Computed values

AlGaNP (space group R3m, rhombohedral), neutral P vacancy (V(P)), 28-site supercell by AM05 (remark: doubtful) → net spin magnetic moment per cell 0.926 Bohr magnetons
CuLaOSb (space group P4/nmm, tetragonal), (101) facet, 7.6 Å slab by PBE+D3(BJ) (remark: doubtful: it includes the strain energy of another functional's geometry) → specific surface energy 0.93 J/m^2
HfWN2 (space group P-6m2), Zr substituting for Hf, 25% Zr by PBE → lattice constant a 2.949 Å, length of lattice vector c 5.927 Å, doped-site bond distance d_avg, averaged over the 6 nearest neighbours 2.368 Å, per-atom volume change ΔV/V_0 0.362 %
ordered CdAs0.5P1.5 (space group C2, monoclinic), In-for-Cd substitution (In(Cd)), 1-in-8 replacement by LDA → calculated largest eigenvalue gap in the neighborhood of the Fermi level 0.287 eV, calculated energy gap between occupied and unoccupied states 0.000 eV
CsRbNaScF6 (space group F-43m), Ba substituting for Cs, 1 in 4 by LDA (remark: doubtful: the k-mesh, or the interpolation on it, may be too coarse) → net spin magnetic moment per cell 0.926 Bohr magnetons, largest on-site spin moment 0.189 Bohr magnetons
CInTiZr (space group P-6m2, hexagonal), neutral In vacancy (V(In)) (next to 6 In and 6 Zr), 32-site supercell by PBE → average DOS within approximately ±0.4 eV of the Fermi level 0.443 states/eV per atom
Ba2ClP (space group R-3m, rhombohedral), (11-20) facet, 9.1 Å slab by LDA → average nearest-neighbour interatomic distance 3.015 Å, film thickness (nucleus to nucleus) 6.641 Å, closest atom–atom distance 2.996 Å
MoN2Ti (space group P-6m2, hexagonal), (11-20) facet, 7.2 Å slab by PBEsol → calculated energy gap 0.00 eV
In2CO (space group P3m1) by PBEsol → calculated energy gap 0.00 eV
CdMgO6Zn4 (space group P1, triclinic), neutral Zn vacancy (V(Zn)) (site 2 of 4), 24-site supercell by PBE → mean radial shift ⟨Δr⟩ of the defect's first neighbours (negative if inward) 0.158 Å, maximum host-atom displacement 0.182 Å
Br4Cd3F2 (space group I4/mmm, tetragonal), (100) facet, 12.2 Å slab by PBE → specific surface energy 0.10 J/m^2
TaNbN (space group P3m1), (11-20) surface, 6.2 Å film by r2SCAN → work function 3.61 eV
MnP-type iridium monosilicide (space group Pnma, orthorhombic), (100) facet, 8.3 Å slab by rev-vdW-DF2 → work function 5.25 eV; vs observed: IrSi (Pnma): work function = 5.08 eV (photoemission in UHV)
Hf3NbO8 (space group I-42m, tetragonal), neutral O vacancy (V(O)) (4-fold site), 24-atom supercell, referenced to the pure elements by PBEsol (remark: doubtful: it includes the strain energy of another functional's geometry) → defect formation enthalpy ΔH_f 5.44 eV
N2TiW (space group P-6m2, hexagonal), (11-20) facet, 4.3 Å slab by PBE → calculated energy gap 0.00 eV
Cs2Pb2IBr5 (space group I4/mmm) by PET-OMAD-S+D3(BJ) (machine-learned potential) → compression modulus 22 GPa
CaCrO4 (space group I41/amd) by WC → formation energy -2.53 eV/atom; vs observed: formation enthalpy = -1379 kJ/mol (298.15 K)
B4Fe7Ni (space group Amm2, orthorhombic) by SevenNet-l3i5 (machine-learned potential) → formation energy -0.34 eV/atom
β-Si3N4 (space group P63/m), (0001) surface, 7.3 Å film by PBE+D3(BJ) → electron affinity (EA) 3.95 eV; vs observed: Si3N4 (amorphous): electron affinity = 2 eV
anatase hafnium(IV) oxide (space group I41/amd, tetragonal), (001) facet, 7.8 Å slab by r2SCAN → ionization potential 6.17 eV
Pd4Se (space group P-421c, tetragonal) by PBE (remark: doubtful: it includes the strain energy of another functional's geometry) → formation energy -0.13 eV/atom
MnP-type platinum monosilicide, (001) facet, 11.8 Å slab by PBEsol → average DOS within approximately ±0.2 eV of the Fermi level 0.289 states/eV per atom
TlSe (space group I4/mcm), (101) surface, 10.3 Å film by HSE03 (remark: doubtful: the cells may differ in a second way, such as a distortion that only some of them made, so their differences needn't come from the stated change) → electron affinity (EA) 4.26 eV
HfO3TeZr, neutral O vacancy (V(O)) (site 3 of 3) in a sheet, 24-site supercell by HSE06@PBE (remark: doubtful) → electron affinity (EA) 3.66 eV